Calculated properties

| formula | symmetry | theory | bulk modulus [GPa] | measured |
|---|---|---|---|---|
| zinc-blende ZnSe | - | LAK | 62 | bulk modulus 61.8 GPa |
| sylvanite AgAuTe4 | - | AM05 | 33 | bulk modulus 41.1 GPa (low-pressure monoclinic P2/c, single crystal, 300 K, high-pressure XRD) |
| triclinic CuWO4 | No. 2 | BEEF-vdW, Reuss's bound, as under hydrostatic pressure | 38 | bulk modulus 139 GPa |
| BiMn2O5 | Pbam | LAK, Reuss's bound, as under hydrostatic pressure | 131 | bulk modulus 138 GPa (synchrotron powder XRD in diamond anvil cell) |